First-principles data

## yttrium iron garnet (Y3Fe5O12)
B3LYP results
Debye temp.: 562 K
experiment: Debye temperature 560 K (from elastic constants)

## rock-salt VN (Fm-3m)
HSE06+D3 results
Debye temp.: 933 K
experiment: Debye temperature 527 K (NaCl type, 298 K, diffraction, X-ray Debye-Waller factors)

## rock-salt ZrC (Fm-3m)
PBE0 results
Debye temp.: 738 K
experiment: Debye temperature 617 K (NaCl type, 298 K, diffraction, X-ray Debye-Waller factors)

## rutile NiF2 (P42/mnm)
HSE06+D3 results
remark: D3 may have made this false
Debye temp.: 457 K
experiment: Debye temperature 459 K (single crystal, from elastic constants)

## rhombohedral Sm
B3LYP results
remark: perhaps far from converged in the k-mesh
Debye temp.: 172 K
experiment: Debye temperature 147 K (calorimetric)

## CaMgSi (Pnma)
HSEsol results
Debye temp.: 517 K

## chalcopyrite CdGeAs2 (I-42d)
HSE06 hybrid DFT results
Debye temp.: 274 K
experiment: Debye temperature 257 K (chalcopyrite, 4.2 K, from elastic constants)

## HgCr2Se4 (Fd-3m)
HSE06 hybrid DFT results
Debye temp.: 253 K
experiment: Debye temperature 540 K (spinel, high temperature range)

## 1T-CrTe2
HSE06+D3 results
remark: D3 may have made this false
Debye temp.: 185 K

## Tl (P63/mmc)
HSEsol results
Debye temp.: 88.3 K
experiment: Debye temperature 78.5 K (calorimetric, low-temperature limit)

## CaBi2 (Cmcm)
r²SCAN0 results
Debye temp.: 150 K
experiment: Debye temperature 157 K (orthorhombic ZrSi2 type, single crystal, calorimetric, low-temperature specific heat in 500 Oe)

## hexagonal close-packed Re
r²SCANh results
Debye temp.: 411 K
experiment: Debye temperature 430 K (hcp)

## C15 HfZn2 (Fd-3m)
PBE0 results
Debye temp.: 359 K
experiment: Debye temperature 289 K (calorimetric, low-temperature thermal measurement)

## stibnite (Sb2S3)
HSE06+D3 results
Debye temp.: 250 K
experiment: Debye temperature 310 K (orthorhombic)

## potassium blue bronze (K3Mo10O30)
HSE06+D3 results
Debye temp.: 408 K
experiment: K0.30MoO3 (alloy, C2/m): Debye temperature 320 K (calorimetric, low-temperature specific heat)

## scheelite-type SrMoO4
B3LYP results
Debye temp.: 361 K
experiment: Debye temperature 252 K (scheelite, from elastic constants)

## rock-salt PbTe
HSE06+D3 results
Debye temp.: 195 K
experiment: Debye temperature 125 K (cubic, single crystal)

## chalcopyrite CuInSe2 (I-42d)
PBE0 results
Debye temp.: 236 K
experiment: Debye temperature 218 K (chalcopyrite)

## MnGeO3 (Pbca)
PBE0 results
Debye temp.: 438 K
experiment: Debye temperature 230 K (orthopyroxene (enstatite type), calorimetric, from heat capacity between 15.6 and 29 K)

## Ba (Im-3m)
HSEsol results
Debye temp.: 106 K
experiment: Debye temperature 110 K (compiled low-temperature limit)

## pyrite-type PtSb2
B3LYP results
Debye temp.: 282 K
experiment: Debye temperature 330 K (pyrite, single crystal, 0 K, calorimetric, approximate)

## Ti3SiC2 MAX phase
B3LYP results
Debye temp.: 802 K
experiment: Debye temperature 620 K (calorimetric, T^3 term of the heat capacity)

## alpha-Ti (P6_3/mmc)
B3LYP results
Debye temp.: 501 K
experiment: Debye temperature 420 K (hcp, determined near 4 K)

## L12 YbIn3
HSE06 hybrid DFT results
Debye temp.: 201 K

## scheelite LiYF4
B3LYP results
Debye temp.: 439 K

## half-Heusler LuPtBi
HSEsol results
Debye temp.: 229 K
experiment: Debye temperature 190 K (cubic half-Heusler, calorimetric, specific heat)

## EuOs4Sb12 (Im-3)
HSE06 hybrid DFT results
Debye temp.: 298 K
experiment: Debye temperature 304 K (filled skutterudite, single crystal, calorimetric, fitted together with an Einstein mode)

## rock-salt NaBr
PBE0 results
Debye temp.: 216 K
experiment: Debye temperature 225 K (cubic, single crystal)

## sanmartinite (ZnWO4)
r²SCAN0 results
Debye temp.: 410 K

## orthorhombic ZnSb (Pbca)
r²SCAN0 results
Debye temp.: 279 K
experiment: Debye temperature 248 K (orthorhombic ZnSb, single crystal, calorimetric, heat capacity)

## AlB2-type CrB2
PBE0 results
Debye temp.: 1060 K
experiment: Debye temperature 690 K (calorimetric, low temperature, acoustic modes only convention, low-temperature heat capacity)

## Gd3Ga5O12 garnet
HSE06 hybrid DFT results
Debye temp.: 512 K
experiment: Debye temperature 515 K (garnet, from elastic constants)